DFT results

Formula, Space group, Case, Theory, Remark, Result, measured
half-Heusler TiCoSb, F-43m, under biaxial strain of -2% in the (111) plane, PET-OMAD-S (machine-learned potential), -, volume 16 Å³ per atom, -
polydymite (Ni3S4), -, -, DFT (PBE), -, volume 15 Å³ per atom, volume = 16.05 Å³/atom (diffraction)
HfZrCrN3, P3m1, +0.75% uniaxial strain along [1-100], DFT (PBEsol), -, "density of states within about 0.4 eV of the Fermi level 0.309 states/eV per atom; largest spin moment on one atom 1.949 μB; energy relative to the unstrained cell 0.701 meV/atom; uniaxial stress, positive in tension 3.063 GPa", -
Ca2SO, P4/mmm, -, SevenNet-0 (machine-learned potential), -, elastic constant C44 40.85 GPa; Poisson's ratio (Hill average) 0.225; longitudinal speed of sound in a polycrystal 6.789 km/s; transverse speed of sound in a polycrystal 4.042 km/s; elastic Debye temperature 497.2 K, -
InN, F-43m, "-3% biaxial strain in the (001) plane, other dimensions held", GFN1-xTB (tight binding), -, lowest optical phonon at the zone centre (negative if imaginary) 454.3 cm⁻¹, -
SrAl2ZrO6, I-42m, -, SevenNet-0 (machine-learned potential), without LO-TO splitting, top optical phonon 740 cm⁻¹, -
ThZn4C4, I4/m, -, PET-OMat-S (machine-learned potential), -, energy of formation 0.7 eV per atom, -
MgCu2SnTe4, I-4, -, PET-MAD-S 1.6 (machine-learned potential), -, lowest optical phonon at the zone centre (negative if imaginary) 52.71 cm⁻¹, -
Pb4SSeTe2, C2/m, under uniaxial strain of +0.75% in the [100] direction, GFN1-xTB (tight binding), -, volume 27 Å³ per atom, -
GeSnBr2I2, R3m, -, DFT-LDA, -, calculated smallest direct gap 1.663 eV, -
WMo5, C2/m, -, DFT (PBEsol), -, volume 15 Å³ per atom, -
W2S3Se, P3m1, -, GFN1-xTB (tight binding), -, hole mass (harmonic mean over directions) 0.714 m_e, -